Calculated properties

formula & symmetry & system & method & remark & result & lab value \\
\hline
Al2CuMo & No. 123 & - & DFT (PBEsol) & without LO-TO splitting & highest zone-center phonon frequency 377 cm⁻¹ & - \\
Fe2P & No. 140 & - & r2SCAN+rVV10 & - & density of states within about 0.2 eV of the Fermi level 0.601 states/eV per atom; spin polarisation near the Fermi level -30.89 %; largest spin moment on one atom 1.766 μB & Fe2P (P-62m): ordered moment 2.2 μB (for Fe, the largest, at the site with five P neighbours, by neutron diffraction) \\
B4P2AsSb & No. 25 & - & GFN1-xTB (tight binding) & - & mean electron effective mass 0.49 electron masses & - \\
Ti2Ge5C7 & R3m & - & r2SCAN meta-GGA & - & lowest optical phonon at the zone centre (negative if imaginary) 56.75 cm⁻¹; mean electronic relative permittivity 10.02; long-wavelength refractive index (mean over directions) 3.165 & - \\
ZrCdAg2O4 & No. 82 & - & r2SCAN meta-GGA & - & density 6.093 g/cm³; mean distance to the nearest neighbour 2.095 Å; lattice constant a 5.152 Å; lattice constant c 9.924 Å; mean distance from the Ag site to its 4 nearest neighbours 2.353 Å & - \\
ordered Hf0.5Zr0.5GeO4 & No. 119 & (100) biaxial strain, ε = -0.8% & DD-r2SCANH & - & computed smallest direct gap 7.576 eV & - \\
Cu2Nb3 & No. 139 & cell parameters taken from V3Cu2 & DFT (PBEsol) & doubtful & Drude plasma energy (along c) 5.499 eV & - \\
GaAl2N3 & I-4m2 & at 6 GPa & r2SCAN meta-GGA & - & change in volume -2.718 % & - \\
VSrF6 & No. 166 & (11-20) biaxial strain, ε = +2% & r2SCAN meta-GGA & doubtful: the cells may differ in a second way, such as a distortion that only some of them made, so their differences needn't come from the stated change; without LO-TO splitting & highest zone-center phonon frequency 631 cm⁻¹ & - \\
CrO2 & R3m & - & HSE06+D3(BJ) & - & volume 9.3 Å³ per atom & CrO2 (P42/mnm): volume 9.50 Å³/atom (diffraction) \\
L12 FePt3 & Pm-3m & +1.6% biaxial strain in the (001) plane, other dimensions held & HSE06 hybrid DFT & not the ground state; without LO-TO splitting & highest zone-center phonon frequency 176 cm⁻¹ & - \\
TaN2F4 & No. 2 & - & rVV10 & doubtful: the cell's symmetry or starting geometry may have kept it from a lower structure & density 4.021 g/cm³; mean distance to the nearest neighbour 1.726 Å; lattice constant a 3.442 Å; lattice constant b 4.609 Å; lattice constant c 7.432 Å; mean distance from the Ta site to its 6 nearest neighbours 2.029 Å & - \\
In2Ga2As3Sb & P3m1 & +1.6% uniaxial strain along [1-100], other dimensions held & GFN1-xTB (tight binding) & - & energy relative to the unstrained cell 1.436 meV/atom; uniaxial stress, positive in tension 1.124 GPa & - \\
NaKS & No. 194 & - & DFT (PBEsol) & - & hole mass (harmonic mean over directions) 0.708 m_e; shear modulus (Hill average) 14.77 GPa; Young's modulus (Hill average) 36.14 GPa; elastic constant C11 59.40 GPa; elastic constant C12 23.75 GPa & - \\
BaAuZn2Si & I4mm & - & PET-OMat-S (machine-learned potential) & - & lowest optical phonon at the zone centre (negative if imaginary) 80.69 cm⁻¹ & - \\
TiZrBSe & No. 187 & - & r2SCAN meta-GGA & - & formation energy -1.13 eV per atom & - \\
Ag3LiI4 & No. 121 & - & TM & - & hole mass (harmonic mean over directions) 0.607 m_e & - \\
NbO & Pm-3m & +3% biaxial strain in the (110) plane & HSE06 hybrid DFT & without LO-TO splitting & highest zone-center phonon frequency 484 cm⁻¹ & - \\
C3Si2 & No. 44 & - & r2SCAN meta-GGA & - & volume 9.5 Å³ per atom & - \\
Hf2CdCaO6 & No. 44 & - & DFT (PBEsol) & - & static dielectric constant 36.1 & - \\
CuPd5 & No. 189 & - & DFT (PBEsol) & - & computed band gap 0.00 eV & - \\
RhIrLa2 & No. 225 & - & PET-OMat-S (machine-learned potential) & - & shear modulus (Hill average) 11.90 GPa; Young's modulus (Hill average) 34.19 GPa; elastic constant C11 114.0 GPa; elastic constant C12 77.61 GPa; elastic constant C44 8.89 GPa; Poisson's ratio (Hill average) 0.436 & - \\
BaSrAsCl & No. 160 & - & DFT (PBEsol) & doubtful & mean electronic relative permittivity 6.202; mean lattice thermal conductivity at 300 K 1.137 W/(m K); lattice thermal conductivity across the c axis at 300 K 1.372 W/(m K); lattice thermal conductivity along the c axis at 300 K 0.666 W/(m K); mean lattice thermal conductivity at 300 K with a single isotope of each element 1.139 W/(m K); long-wavelength refractive index (mean over directions) 2.490 & - \\
PdLu & No. 11 & - & DFT (PBEsol) & - & density of states within about 0.4 eV of the Fermi level 0.578 states/eV per atom & - \\